Simulation summary

HSE06+D3(BJ) run on Zn6SSe5 (space group P3m1) finished: calculated VBM–CBM gap = 2.37 eV
PBE0 run on GaInN2 (space group P3m1) finished: calculated VBM–CBM gap = 2.15 eV; vs measured: In0.5Ga0.5N (alloy, wurtzite, P63mc): band gap 1.75 eV (film, 295 K, optical absorption)
DFT (PBEsol) run on PbAgAuNi (space group R3̄m), at 5 GPa finished: calculated VBM–CBM gap = 0.00 eV
rSCAN run on Ta2NbC3 (space group I4/mmm) finished: calculated VBM–CBM gap = 0.00 eV